{"compound": "w-BN", "space_group": "P63mc", "system": "+1.2% uniaxial strain along [11-20]", "experiment": "BN (hexagonal (h-BN), P63/mmc): smallest direct gap = 6.45 eV (film, doped, 300 K, photocurrent excitation spectroscopy)", "method": "HSE06 hybrid DFT", "computed Eg^dir [eV]": 9.819}
{"compound": "B3As2Sb", "space_group": "I-4m2", "method": "PET-OMAD-S (machine-learned potential)", "directionally averaged lattice thermal conductivity κL at 300 K [W/mK]": 207.1, "phonon thermal conductivity perpendicular to the c-axis at 300 K [W/mK]": 248.8, "κl,avg (300 K, no isotope scattering) [W/mK]": 232.0}
{"compound": "TiGe2", "space_group": "P6222", "experiment": "TiGe2 (Fddd): volume = 15.97 Å³/atom (diffraction)", "method": "HSE06 hybrid DFT", "average volume per atom [A^3/atom]": 15.6}
{"compound": "Cs4GaI5", "space_group": "I4", "method": "DFT-LDA", "remark": "doubtful: it includes the strain energy of another functional's geometry", "E_form [eV atom⁻¹]": -1.52}
{"compound": "SrPbBr4", "space_group": "P4/mmm", "method": "AM05", "average volume per atom [A^3/atom]": 33.0}
{"compound": "Zr2C", "space_group": "Fd-3m", "system": "in the unit cell of Ti2C", "method": "DFT (PBEsol)", "electron-phonon resistivity at 300 K [μΩ·cm]": 23.1}
{"compound": "TiIr", "space_group": "Cmmm", "system": "-1.5% biaxial strain in the (001) plane", "method": "r2SCAN meta-GGA", "first-shell Ir bond distance (max.) [Å]": 3.046, "out-of-plane strain ε⊥ for the (001) orientation [%]": 1.026}
{"compound": "CdAlPSe", "space_group": "R3m", "method": "PET-OMat-S (machine-learned potential)", "lowest ω_opt(Γ) (< 0 if imaginary) [cm^-1]": 63.23}
{"compound": "BaAg2Se2", "space_group": "P-3m1", "method": "PET-OMAD-S (machine-learned potential)", "lowest ω_opt(Γ) (< 0 if imaginary) [cm^-1]": 42.05}
{"compound": "HgInSe", "space_group": "P-6m2", "method": "DFT (PBEsol)", "remark": "without LO-TO splitting", "highest Γ-point phonon frequency [cm^-1]": 211}
{"compound": "MgZn4SeS2Te2", "space_group": "Cm", "method": "SevenNet-0 (machine-learned potential)", "E_form [eV atom⁻¹]": -0.74}
{"compound": "ordered CuInS0.5Te1.5", "space_group": "C2", "method": "vdW-DF-cx", "remark": "doubtful: it includes the strain energy of another functional's geometry", "E_form [eV atom⁻¹]": -0.26}
{"compound": "ordered Zn0.25Cd0.75Se", "space_group": "P-43m", "method": "r2SCAN meta-GGA", "E_form [eV atom⁻¹]": -0.77}
{"compound": "Cu5Bi", "space_group": "C2/m", "method": "PET-MAD-S 1.6 (machine-learned potential)", "Voigt–Reuss–Hill shear modulus [GPa]": 13.63, "isotropic Young's modulus in the Voigt–Reuss–Hill (VRH) scheme [GPa]": 39.07, "Poisson's ratio (Voigt–Reuss–Hill average)": 0.433, "longitudinal wave speed cL in a polycrystal [km s⁻¹]": 3.378, "S-wave velocity of the polycrystalline material [km s⁻¹]": 1.160, "elastic Debye temperature θD [K]": 161.5}
{"compound": "Cs3Au2Cl", "space_group": "P4/mmm", "method": "r2SCAN meta-GGA", "cell length a [Å]": 4.208, "c-axis lattice parameter [Å]": 12.84, "crystallographic density Dx [g/cm³]": 6.047, "mean NN distance [Å]": 3.639, "mean Cl–neighbor distance (8 nearest neighbors) [Å]": 3.604}
{"compound": "ordered Cd0.2Zn0.8S0.8Te0.2", "space_group": "R3m", "method": "r²SCAN+rVV10", "E_form [eV atom⁻¹]": -0.83}
{"compound": "PbCu2O2", "space_group": "I41/amd", "method": "MACE-MPA-0 (machine-learned potential)", "E_form [eV atom⁻¹]": -0.76}
{"compound": "InGeO3", "space_group": "P-31m", "method": "PBE0-1/3", "second-order elastic constant C44 [GPa]": 36.98, "Poisson's ratio (Voigt–Reuss–Hill average)": 0.317, "longitudinal wave speed cL in a polycrystal [km s⁻¹]": 5.984, "S-wave velocity of the polycrystalline material [km s⁻¹]": 3.099, "elastic Debye temperature θD [K]": 424.4}
{"compound": "FeCo5", "space_group": "P-62m", "method": "DFT (PBEsol)", "average DOS within approximately ±0.4 eV of the Fermi level [states/eV per atom]": 1.295, "spin polarisation near the Fermi level [%]": -27.97, "ω_max(Γ) of the simulation cell [cm^-1]": 273.4, "maximum site-projected spin moment [Bohr magnetons]": 2.391, "mixing enthalpy (reference states: Co and Fe, both in space group P63/mmc) [meV/atom]": 37.25}
{"compound": "ordered Ba2Sb0.5P0.5", "space_group": "P4/mmm", "method": "DFT (PBEsol)", "lowest ω_opt(Γ) (< 0 if imaginary) [cm^-1]": 43.94, "phonon-limited basal-plane resistivity at 300 K [μΩ·cm]": 70.59, "phonon contribution to the c-axis resistivity at 300 K [μΩ·cm]": 70.98, "λep": 0.289, "electron mean free path (EMFP) at 300 K [nm]": 5.067}
{"compound": "TaCo2B2", "space_group": "I4/mmm", "method": "DFT (PBEsol)", "lowest ω_opt(Γ) (< 0 if imaginary) [cm^-1]": 159.7}
{"compound": "LiAgPb2I6", "space_group": "R3", "system": "at 8 GPa", "method": "DSH", "computed Eg^dir [eV]": 3.688}
{"compound": "Zn5NiO6", "space_group": "C2/m", "method": "GW (G₀W₀@HSE06)", "computed VBM–CBM gap [eV]": 3.14}
{"compound": "PtO2", "space_group": "P63mc", "system": "+2% biaxial strain in the (0001) plane", "method": "rev-vdW-DF2", "lowest ω_opt(Γ) (< 0 if imaginary) [cm^-1]": 33.64, "directionally averaged lattice thermal conductivity κL at 300 K [W/mK]": 203.0, "phonon thermal conductivity perpendicular to the c-axis at 300 K [W/mK]": 302.6, "lattice contribution to the c-axis thermal conductivity at 300 K [W/mK]": 3.934, "κl,avg (300 K, no isotope scattering) [W/mK]": 215.1}